First-principles data

Compound & Space group & Case & Theory & Remark & Volume [Å³ per atom] & observed \\
\hline
YC8 & P6/mmm, No. 191 & - & vdW-DF3-opt2 & - & 10.4 & - \\
KCd4Sb3 & P4/mmm, No. 123 & - & MS0 & - & 30.6 & - \\
Cs2PbCl2At2 & I4/mmm, No. 139 & - & PBEsol & - & 43.7 & - \\
InGa5P5Sb & P3m1, No. 156 & +1.2% biaxial strain in the (0001) plane & PBEsol & - & 22.7 & - \\
GaIBr & C2/m, No. 12 & - & vdW-DF-cx & - & 36.6 & - \\
WPtHg & P4/nmm, No. 129 & - & HISS & - & 17.2 & - \\
LiTaIrAl & F-43m, No. 216 & - & r²SCAN & - & 14.4 & - \\
Ruddlesden-Popper dibarium stannate & - & +4.5% uniaxial strain along [100] & rigid-ion Morse (force field) & - & 16.8 & unstrained Ba2SnO4 (I4/mmm): volume 16.17 Å³/atom (diffraction) \\
NaC2N2Br & C2/m, No. 12 & - & WC & - & 18.7 & - \\
MoGeO2 & C2/m, No. 12 & - & LDA & - & 11.4 & - \\
ScBiO3 & Cc, No. 9 & +1.5% biaxial strain in the (100) plane & r²SCAN & - & 14.1 & unstrained ScBiO3 (C2): volume 13.73 Å³/atom (diffraction) \\
Ba4Zr3PbO12 & Im-3m, No. 229 & - & r2SCAN+rVV10 & - & 14.9 & - \\
SrLaRu2Ge2 & P4mm & - & r²SCAN & - & 22.8 & - \\
Al2B & P-3m1 & - & SevenNet-0 (machine-learned potential) & - & 12.7 & - \\
Mg3VO4 & P2/c & -3.6% biaxial strain in the (100) plane & HSE06 & - & 8.9 & - \\
NbVF6 & I4/mmm, No. 139 & - & PBEsol & - & 15.7 & - \\
ilmenite NiTiO3 & R-3 & +3% uniaxial strain along [1-100] & HSE06 & not the ground state & 10.1 & unstrained NiTiO3 (R-3): volume 10.11 Å³/atom (diffraction) \\
famatinite-type Cu3AsSe4 & - & +0.8% uniaxial strain along [001] & PET-OMAD-S (machine-learned potential) & - & 20.9 & - \\
La4NAsSb2 & P2/m & - & PET-OMAD-S (machine-learned potential) & - & 28.4 & - \\
HfTi2IrAu2Al3 & Amm2, No. 38 & - & TM & - & 16.7 & - \\
Hg2Be3S5 & R3m, No. 160 & - & HSEsol & - & 18.0 & - \\
Ni3Ga2Ge & P-3m1, No. 164 & - & r²SCAN & - & 12.1 & - \\
Sc2AlN3 & I4/mmm, No. 139 & +1% biaxial strain in the (001) plane & r²SCAN & - & 10.7 & - \\
Bi2OS2 & P4/nmm, No. 129 & +1% biaxial strain in the (001) plane & r2SCAN+D3(BJ) & - & 21.9 & - \\